At the DFT-LDA level, the V_Al⁰ defect (site 5 of 6) in Al2AsSb in P1 (pure-element reservoirs, 24-atom supercell) (remark: doubtful: it includes the strain energy of another functional's geometry) shows a formation energy of 2.84 eV.

According to DFT (PBEsol), Si2P2S in Cmc21 has a lattice constant a of 10.59 Å, a lattice constant b of 6.263 Å and a lattice constant c of 5.902 Å.

At the vdW-DF-cx level, the (0 1 0) surface of CoNiCuAl3 in Amm2 (6.1-Å-thick slab) shows a density of states within about 0.2 eV of the Fermi level of 0.478 states/eV per atom.

At the revTPSS level, Cd3HgSe4 in Pc shows a calculated band gap of 0.37 eV.

According to DFT (PBE), the (11-20) surface of InGaAl2N4 in P3m1 (4.9-Å-thick slab) has a calculated smallest direct gap of 0.946 eV.

At the PET-OMat-S+D3(BJ) (machine-learned potential) level, SnPtS4 in C2/m (remark: without LO-TO splitting) shows a highest zone-center phonon of 336 cm-1.

At the HSE06@PBE level, the (001) surface of stishovite (SiO2) in P42/mnm (4.0 Å film) shows a calculated band gap of 3.93 eV. When bulk SiO2 (P42/mnm) is measured, the optical gap is 8.75 eV (single crystal, 290 K, optical absorption threshold).

According to DFT (PBE), YSc2Al2GaN6 in C2 has a mean distance from Sc to its 6 nearest neighbours of 2.236 Å and a mean distance from Al to its 6 nearest neighbours of 2.152 Å.

At the DFT (PBE) level, CdHgTe2 in P3m1 (remark: doubtful: it includes the strain energy of another functional's geometry) shows a formation energy of -0.29 eV/atom.

At the MACE-MPA-0 (machine-learned potential) level, pyrite-type SnO2 in Pa-3 shows a volume of 11.4 Å³/atom. Experiment gives SnO2 (P42/mnm) a volume of 11.92 Å³/atom (diffraction).

According to HSE06@PBE, a free-standing 2D crystal of 3R-molybdenum(IV) sulfide in R3m (3 layers thick) (remark: doubtful) has an ionization potential of 5.34 eV. When MoS2 (2H monolayer, P63/mmc) is measured, the ionisation energy is 6.02 eV (monolayer, UPS).

At the DFT (PBE) level, B substituting for Si (site 2 of 2) in GeSi5N8 in I-4 (1 in 10) shows a lattice constant a of 6.479 Å, a lattice constant c of 6.539 Å, a mean distance from the doped site to its 4 nearest neighbours of 1.612 Å and a change in volume per atom of -2.547 %.